With PBEsol, we obtain for Li2Sn2O5 (No. 37) an E_form of -1.7 eV atom⁻¹.
With PW91, we obtain for SrCaSn2O6 (No. 123) a me* of 0.15 m_0.
With HSE06@PBE, we obtain for In2AlN3 (P-3m1) (+2.4% uniaxial strain along [11-20]) a calculated lowest direct bandgap of 1.777 eV.
Calculations on Cd2AsCl (R3m) with PBE+D3(BJ) (remark: doubtful: the cell is unstable against strain in DFT) yield a second-order elastic constant C11 of 42.07 GPa, a second-order elastic constant C12 of 58.53 GPa, a second-order elastic constant C13 of 16.46 GPa, a second-order elastic constant C33 of 32.64 GPa and a second-order elastic constant C44 of 4.85 GPa.
With rVV10, we obtain for Sn4SiC3 (No. 25) a DOS within ~0.2 eV of EF of 0.375 states/eV per atom.
With PET-MAD-S 1.6 (machine-learned potential), we obtain for InGa2P2As (No. 156) (remark: without LO-TO splitting) a maximum zone-center phonon frequency (no LO-TO splitting) of 356 1/cm.
With PBE+U, we obtain for Sr4Co3ReO12 (P4/mmm) a mean atomic volume of 12 Å3/atom.
Calculations on Li3Sb (Fm-3m) (+2.4% biaxial strain in the (111) plane, other dimensions held) with GLLB-SC yield a hole conductivity effective mass (directional harmonic mean) of 0.318 m_0.
With TASK, we obtain for GeSi3 (P-6m2) (+1.5% biaxial strain in the (11-20) plane, other dimensions held) a calculated lowest direct bandgap of 1.390 eV.
With rSCAN, we obtain for zinc-blende ZnSe (F-43m) a calculated energy gap of 1.8 eV. Experiment gives it a band gap of 2.7 eV (bulk).
With PET-OMat-S (machine-learned potential), we obtain for Sc5Ga2N7 (No. 166) (remark: without LO-TO splitting) a maximum zone-center phonon frequency (no LO-TO splitting) of 644 1/cm.
Calculations on wurtzite BP (P63mc) with r²SCAN yield a mean atomic volume of 12 Å3/atom. In experiments on BP (F-43m), the volume is 11.68 Å³/atom (diffraction).